DFT results

Formula & Space group & Case & Theory & Result & expt. \\
\hline
fcc Rh & - & - & DFT (r2SCAN) & centre of the filled Rh d states -3.15 eV & - \\
rhombohedral AlF$_3$ & - & - & hybrid DFT (HSE06) & calculated band gap 10.5 eV & band gap = 11.0 eV (approximate value) \\
Ti$_2$NbAl$_2$ & Pmn2$_1$, No. 31 & - & DFT (r2SCAN) & formation energy -0.4 eV/atom & - \\
Be$_2$Sb$_2$O$_7$ & P$\bar{1}$, No. 2 & - & hybrid DFT (HSE06) & calculated band gap 3.1 eV & - \\
ZrNb$_2$O$_6$ & P2$_1$/c, No. 14 & - & hybrid DFT (HSE06) & Young's modulus in HSE06 269 GPa; shear modulus in HSE06 102 GPa; bulk modulus 237 GPa & - \\
Na2TcPb & Pbcm & - & DFT (r2SCAN) & magnetic moment 0.0 μB/atom & - \\
MgPdTe & P-43m & - & r2SCAN+rVV10 & volume 21 Å³/atom & - \\
CaSc$_2$S$_4$ & Pnma, No. 62 & - & DFT (r2SCAN) & volume 21 Å³/atom & volume = 20.63 Å³/atom (diffraction) \\
Na$_3$AgPdPtSe$_4$ & Pmn2$_1$, No. 31 & - & r2SCAN+rVV10 & formation energy -0.7 eV/atom & - \\
YbCd$_7$Al$_4$As$_4$S$_8$ & R3m, No. 160 & - & hybrid DFT (HSE06) & calculated band gap 1.4 eV & - \\
NpPd$_2$Sb & P4/mmm, No. 123 & - & r2SCAN+rVV10 & largest atomic moment 3.68 μB; magnetisation 0.59 T; size of the spin polarisation at Fermi level 10 %; lead of parallel spins over the best other order 11 meV per magnetic atom & - \\
La2O3 & Pnma & - & DFT (r2SCAN) & shear modulus 45 GPa; Young's modulus 117 GPa & - \\
BiCrBPTe$_6$ & P2$_1$, No. 4 & - & r2SCAN+rVV10 & formation energy -0.1 eV/atom & - \\
Mn$_2$SBr$_2$ & P$\bar{3}$m1, No. 164 & - & r2SCAN+rVV10 & volume 22 Å³/atom & - \\
NiGa$_2$ZrN$_4$ & P3m1, No. 156 & - & DFT (r2SCAN) & density 6.47 g/cm³; energy above competing phases 71 meV/atom; cohesive energy 5.18 eV/atom; states at Fermi level 0.06 per eV per atom & - \\
HfNbCu2 & P4mm & - & DFT (r2SCAN) & volume 16 Å³/atom & - \\
Ta$_3$Ni$_2$Ga & P$\bar{1}$, No. 2 & - & DFT (r2SCAN) & density 13.90 g/cm³; energy above competing phases 0 meV/atom; cohesive energy 6.33 eV/atom; states at Fermi level 0.74 per eV per atom & - \\
Cu5AlSi & P21/m & - & DFT (r2SCAN) & magnetic moment 0.0 μB/atom & - \\
Ag2ZnPtS4 & P2/c & - & r2SCAN+rVV10 & formation energy -0.3 eV/atom & - \\
KSrTiRuO$_6$ & F$\bar{4}$3m, No. 216 & - & r2SCANh & density 5.25 g/cm³ & - \\
AlGeBi & P1, No. 1 & - & r2SCAN+rVV10 & volume 25 Å³/atom & - \\
Ga$_7$Ge$_2$ & Fmm2, No. 42 & - & DFT (r2SCAN) & density 5.75 g/cm³; energy above competing phases 41 meV/atom; cohesive energy 3.03 eV/atom; states at Fermi level 0.16 per eV per atom & - \\
KCu$_2$Cl$_4$F & P2$_1$/c, No. 14 & - & r2SCAN+rVV10 & calculated band gap 1.2 eV & - \\
Mo16Co13Si19 & Amm2 & (100) surface, no spin & DFT (r2SCAN) & surface energy 2.0 J/m2 & - \\